First-principles data

1. orthorhombic PdSeS(100) (Pca21, orthorhombic), d_slab = 11.4 Å: hybrid DFT (HSE06) calculated VBM–CBM gap 0.0 eV [experiment: bulk PdSeS (alloy, Pbca): band gap = 0.65 eV]
2. YAl2N3 (Cmc21), (110) surface, 15.0 Å film: DFT-PBEsol calculated VBM–CBM gap 2.2 eV
3. wolframite-type MgWO4 (P2/c): HSE06@PBE calculated VBM–CBM gap 5.2 eV [experiment: band gap = 4.95 eV (77 K, excitation threshold of thermally stimulated luminescence)]
4. orthorhombic ordered MnGa0.5Al0.5 (Pmmm, orthorhombic): DFT (r2SCAN) calculated VBM–CBM gap 0.0 eV